First-principles data

[CCSD(T)//ωB97X-D3(BJ)] dissociative ionization of gaseous CoF2(OH) into CoF(OH) + F⁺ + 2 e⁻ by electron impact (remark: not checked against measurements): thermochemical threshold E_th(0 K) = 20.66 eV
[ωB97X-D3(BJ)] the gas-phase reaction Hf(CH3O)3Cp + HOSiH2OSiH2OH → Hf(OSiH2OSiH2OH)(CH3O)3 + CpH, path: direct proton transfer from the second OH; second reactant: a molecular model of a pair of neighbouring silanols; surface modeled: silica: singlet TS entropy with respect to the isolated reactants (step 2 of 2, 298 K, 1 bar) = -228.3 J/(mol K), ΔZPE‡ relative to separated reactants (singlet path, step 2 of 2) = -2.3 kJ mol⁻¹
[rev-vdW-DF2] elementary step MoO2(C2H5)F* + * → MoO2F* + C2H5* on Mo(110) (remark: this method puts whole depositions too far uphill): reaction energy relative to isolated adsorbed species, without coadsorbate interactions = -0.51 eV
[HSE06] missing O atom with 2 Cl atoms added, near the boundary of amorphous Al2O3 on amorphous InGaZnO4, within non-crystalline Al2O3, 0.6 Å from interface no. 1 (remark: one site in one model; this method missed its lab check): isotropic 17O hyperfine splitting constant of the atom bearing the most spin density, in the +1 charge state = -79.3 MHz
[PBEsol] tetragonal (P42/nmc) HfO2 with Sm on 12.5% of the cation sites and compensating vacancies on 3.12% of the O sites, stress-free, one quasi-random Hf28Sm4O62 cell (remark: not checked against measurements; the tetragonal cell is distorted, and is tetragonal only on average; nearer to cubic than to tetragonal): pseudocubic short-axis length = 5.110 Å, intermediate axis length of the pseudocubic unit cell = 5.128 Å, pseudocubic long-axis length = 5.128 Å
[RPBE//r²SCAN+rVV10] clean (010) facet of β-Ga2O3, reaction Ga(CF3COO)3* + 3 H* (on O) → Ga vacancy holding 3 H + Ga(CF3COO)3(g) at a top Ga atom (originally bonded to 3 O), lateral cell area of 1.37 nm² (remark: not checked against measurements; a state may be metastable; crowded by its periodic images; the surface is metastable, as it has a lower form): desorption energy of the etching product = 2.07 eV
[r²SCAN-D4/SMD//B3LYP-D4] the aqueous cleavage of the Si-O bond of Si(OH)2-O in the ring Si(OH)2O(SiH2O)4 (a cluster model of SiO2) by H3PO4, 3 further explicit waters, etchant at 1 mol/L, associative path (remark: this method missed its lab check; the change with temperature is unreliable): log10 k (Eyring, per bond, k in s⁻¹, 80 °C, 1 M etchant) = 2.0, log10 k (Eyring, per bond, k in s⁻¹, 160 °C, 1 M etchant) = 2.0
[RPBE//r²SCAN+rVV10] CuI(110), reaction Cu* + I* + CO(g) → Cu vacancy + CuI(CO)(g) at a top Cu atom (originally bonded to 3 I), 1.52 nm² cell (remark: not checked against measurements; includes a rearrangement of the surface; the vacancy's form may be peculiar to r2SCAN+rVV10): overall reaction energy per removed atom = 0.05 eV
[r²SCAN ΔSCF on HSE06 geometries] amorphous Al2O3 capped with amorphous HfO2, mean line of the regular Al atoms inside the amorphous Al2O3 in a stack (remark: one small model of the interface): Al 2p binding energy relative to the valence band maximum of amorphous HfO2, calibrated to one measured peak = 72.66 eV
[PBEsol] tetragonal (P42/nmc) phase of ZrO2 with cation-site Ta on 6.25% of cation sites and anion-site N on 3.12% of anion sites, σ = 0, single SQS configuration, Zr30Ta2O62N2 (remark: not checked against measurements): pseudocubic short-axis length = 5.067 Å, intermediate axis length of the pseudocubic unit cell = 5.069 Å, pseudocubic long-axis length = 5.187 Å
[RPBE on r²SCAN geometries] added Rh atom in a-TaB2, largest-void insertion with ionic relaxation, mean of the per-site values (remark: the same calculation in r2SCAN missed its lab check; a learned potential made the glass; other atoms move most in some hops; single hops understate the barrier to diffusion): minimum migration energy for one hop = 1.72 eV, E_sol(TS) of the lowest-barrier hop, ref. bulk Rh = 1.63 eV
[r2SCAN] amorphous InGaZnO4 (cooled at 270 K/ps), O atom (bonded to 3 In and 1 Zn at 1.97 to 2.21 Å), defect-free, quenched sample 7 (remark: such values missed their lab check; a learned potential made the glass): NQCC C_Q for ¹⁷O = 2.02 MHz, EFG tensor asymmetry = 0.66
[ωB97M-V//ωB97X-D3(BJ)] gas-phase ion-pair formation e⁻ + InCl2(Me-amd) → InCl2⁻ + Me-amd⁺ (rearranged) + e⁻, Me-amd: N,N'-dimethylacetamidinato (remark: not checked against measurements): thermochemical threshold E_th(0 K) = 8.40 eV
[PBE0-D3(BJ)//ωB97X-D3(BJ)] the gas-phase ion-pair formation e⁻ + BBr3(CO) → BBr2(CO)⁺ + Br⁻ + e⁻ (remark: not checked against measurements): thermochemical threshold E_th(0 K) = 7.39 eV
[r²SCAN with spin–orbit coupling] face-centered tetragonal indium (remark: not checked against measurements): Fermi surface area (both spin channels included) = 40.7 Å⁻², v_F (Fermi-surface average) = 17.0 ×10⁵ m/s, DOS at E_F = 0.399 states/(eV atom)
[ωB97M-V//r²SCAN+rVV10] SiH2 adsorbed on the clean, buckled-dimer Ge(100)-p(2×2) surface, coverage 0.78 × 10¹⁴ cm⁻², molecular state (remark: the same calculation in r2SCAN+rVV10 missed its lab check): E_ads (negative for stable adsorption) = -2.83 eV
[PBEsol on HSE06 geometries] wurtzite gallium(III) nitride, hydrogen in an interstitial position (H_i), charge 0, spin 1/2, about C3v symmetry, nucleus: H with 3 Ga at 2.05 Å and 3 N at 2.14 Å, part of the defect and with the most spin (remark: this charge is never the stable one): isotropic component of the ¹H hyperfine tensor = 999 MHz, T(¹H) (A∥ = A_iso + 2T) = 0.57 MHz, Voronoi spin population of the atom = 0.498 electrons
[one-shot HSE06 on r²SCAN+rVV10 orbitals and geometries] slab model of the orthorhombic Pca21 Hf0.5Zr0.5O2 (111) surface (free-standing, 5 cation layers), polar along c, Hf and Zr ordered in alternate layers, positive face with 4 adsorbed H2O minus 1 H⁺, negative face with 4 adsorbed H2O plus 1 H⁺, all per 45 Å² (remark: not checked against measurements; some molecules are loosely bound and turn easily; sensitive to the arrangement of H; the k-mesh can miss a band edge): IE (positive polar face) = 6.75 eV, ionisation potential at the negatively polarised face = 6.07 eV, EA of the positively polarized surface = 1.19 eV, electron affinity of the negative polar surface = 0.51 eV, theoretical energy band gap (counting any surface states) = 5.6 eV
[rev-vdW-DF2] C_Ir defect 0.8 Å beneath the Si-terminated (011) surface of IrSi, cell edges b₀ < a₀ < c₀, C sits off the site in the optimized structure (remark: this method missed its lab check on pure metals): substitution energy of C for Ir (C referenced to gas-phase CH4 minus 2 H2, Ir to solid Ir) = 3.93 eV
[r2SCAN] C49 hafnium disilicide (Cmcm, orthorhombic), with b the longest axis and c the shortest: unit cell dimension a = 3.656 Å, lattice constant b = 14.590 Å, unit-cell edge length c = 3.641 Å; vs expt.: a = 3.672, b = 14.57, c = 3.641 Å (diffraction, on the paper's own axes)
[rev-vdW-DF2//r²SCAN+rVV10] NH3 adsorbed on fluorinated anatase TiO2(001), with 4.7 terminal F per nm², coverage 0.78 × 10¹⁴ cm⁻², molecular state (remark: not checked against measurements; the real surface's reconstruction is left out): E_ads (negative for stable adsorption) = -1.15 eV
[HSE06 ΔSCF on r²SCAN geometries] amorphous In-Ga-O with In:Ga = 1:1, O atom (neighbours Ga at 1.86 Å (which has 4 O), In at 2.12 Å (5 O), In at 2.24 Å (6 O), In at 2.59 Å (6 O)), no defects, quench #2 (remark: not checked against measurements; a learned potential made the glass): XPS chemical shift ΔE_b of the O 1s level relative to its mean in the defect-free film = 0.14 eV
[r²SCAN on PBEsol geometries] RhAl (Pm-3m), randomly placed Al vacancies, 6.1 per 100 lattice sites, or 12% of the Al sites: rough proportion of the projected density of states (PDOS) at the Fermi energy due to rhodium = 96 %, rough proportion of the projected density of states (PDOS) at the Fermi energy due to aluminum = 4 %
[transition-state theory on HSE06-D3(BJ)//r²SCAN+rVV10] Cl-terminated Si(001)-(2×1) under +1.5% biaxial strain, reaction SiH4(g) + Cl* → H* + SiH3Cl(g) (exchange with a surface group; the two bonds swap partners) at a surface Si atom, 2.44 nm² slab cell (remark: not checked against measurements): decadic logarithm of the rate per available site in 1/s, from the gas phase over the barrier, at 1 Torr and 400 °C = -7.4, decadic logarithm of the rate per available site in 1/s, from the gas phase over the barrier, at 1 Torr and 600 °C = -4.9, decadic logarithm of the rate per available site in 1/s, from the gas phase over the barrier, at 1 Torr and 800 °C = -3.4, decadic logarithm of the rate per available site in 1/s, from the gas phase over the barrier, at 1 Torr and 1000 °C = -2.3
[HSE06+rVV10 on r²SCAN+rVV10 geometries] one Ti atom on free-standing monolayer 1H-WS2 with O in place of one S of the upper face, where it lands from above, in a periodic sheet of 81 atoms: HOMO energy referenced to vacuum at the atom-bearing face = -4.64 eV, LUMO level, with the atom-side vacuum level as zero = -3.58 eV
[B2GP-PLYP-D3(BJ)//ωB97X-D3(BJ)] removal of one chlorine atom from an isolated RuOCl2 molecule to leave RuOCl (remark: not checked against measurements; a ground state's spin is unsure): bond strength (BDE, 0 K) = 3.75 eV
[LAK on r²SCAN geometries] a-InGaZnO (In:Ga:Zn = 1:2:1), O atom (neighbours Zn at 1.96 Å (which has 5 O), In at 2.06 Å (4 O), In at 2.10 Å (6 O); 3.04 Å from the defect) at an O vacancy holding one H (charge 0; as H on metal; the missing O was bonded to 2 In and 1 Ga; nearest metals Zn at 1.7 Å, Ga at 1.9 Å, In at 2.4 Å, In at 2.5 Å and In at 3.8 Å) (remark: a learned potential made the glass; it may ionize in a larger cell; this form is never the stable one in HSE06): s-orbital spin population in the atom's PAW sphere = 0.002 electrons, n_p↑ − n_p↓ within the atomic PAW sphere = 0.028 electrons
[harmonic transition-state theory on RPBE//rev-vdW-DF2] the reaction Ir(acac)(CO)2* → Ir(acac)(CO)* + CO* on Ir(111) precovered with 6.2 CH3 per nm², 1.61 nm² cell, acac: acetylacetonate (remark: may be too fast, as any rise to the separated fragments isn't counted; the reactant is unbound in this method, so this means little): 200 °C forward rate constant, log10(k/s⁻¹) = 9.3, 300 °C forward rate constant, log10(k/s⁻¹) = 10.0, 400 °C forward rate constant, log10(k/s⁻¹) = 10.4
[RPBE on r²SCAN+rVV10 geometries] single Fe atom on free-standing monolayer 1H-MoTe2 with one Te of the top layer substituted by O (remark: not checked against measurements; a trap on the path costs more to leave; from below, a trap on the path costs more to leave; assumes that the spin changes freely): permeation barrier through the sheet from the upper side, relative to the adsorption site where the atom lands = 0.41 eV, activation energy for passing through the sheet from below, starting from the landing site = 0.00 eV
[rev-vdW-DF2] elementary step CCHCC* + * → CHC* + C2* on Ru(10-15) (remark: not checked against measurements): reaction energy relative to isolated adsorbed species, without coadsorbate interactions = -0.98 eV
[HSE06 on r²SCAN+rVV10 geometries] slab model of the orthorhombic Pca21 ZrO2 (001) surface (free-standing, 6 cation layers), [001] polar axis, 1×2 in-plane cell, 3 F⁻ per 53 Å² cell added to the positive side, each paired with one F replacing O on the negative side (remark: not checked against measurements; includes the effect of the field from its faces' net charge; rough, as the bare film leaves this phase): total-energy change from the pristine slab per charge pair introduced at the surfaces, with HF as reactant and H2O as product (negative = exothermic) = -2.393 eV
[r2SCAN] O at the coherent interface of Ir(111) with Ru(0001), one solute atom per 0.77 nm², matched at 1:1 surface cells, rotated by 0°, Ru strained by 0.5% and 0.5% (remark: not checked against measurements; an idealized interface, with no sites tried inside the Ru; the conductor would break within itself first): free-surface segregation energy E_seg (substitutional site in bulk Ir → Ru fracture surface, negative if bound) = -4.96 eV